When Ni (Fm-3m) is measured, the saturation moment per atom is 0.6 μB (bulk). According to LAK, hcp Ni (space group P63/mmc) has a magnetic moment of 0.7 μB/atom.
According to PBEsol, tetragonal NdAs2O4Cl (space group P4/mmm, No. 123) has a volume of 14 Å³/atom.
Experiment gives unstrained GaAs (F-43m) a volume of 22.59 Å³/atom (diffraction). At the GFN1-xTB (tight binding) level, SC16 GaAs (space group Pa-3, No. 205) (uniaxially strained by -3% along [111]) shows a volume of 22 Å³/atom.
At the PBEsol level, tetragonal Rh5GaP (space group P4/mmm, No. 123) shows a density of states within about 0.2 eV of the Fermi level of 0.756 states/eV per atom, a shear modulus (Hill average) of 92.61 GPa, a Young's modulus (Hill average) of 246.8 GPa, an elastic constant C11 of 340.6 GPa, an elastic constant C12 of 194.9 GPa and an elastic constant C13 of 198.4 GPa.
According to optB88-vdW, tetragonal SrCrO2 (space group P4/mmm, No. 123) (remark: not the ground state) has a density of states within about 0.2 eV of the Fermi level of 0.738 states/eV per atom, a mean Fermi velocity of 2.078 10⁵ m/s, a spin polarisation near the Fermi level of 75.24 % and a largest spin moment on one atom of 2.768 μB.
According to PBEsol, hexagonal Ti2PBi (space group P6_3/mmc, No. 194) has a calculated band gap of 0.0 eV.
At the PBEsol level, tetragonal Nb3In (space group P4/mmm, No. 123) shows a bulk modulus of 155 GPa.
At the GW (G0W0@r2SCAN) level, Ga6Al2Se5S3 (space group P3m1) shows a calculated smallest direct gap of 2.790 eV.